Simulation summary

## SbSeI [Pnma]
BLYP results
remark: it relaxed far from the starting structure
V/N: 54 Å3/atom
lab value: volume = 31.15 Å³/atom (diffraction)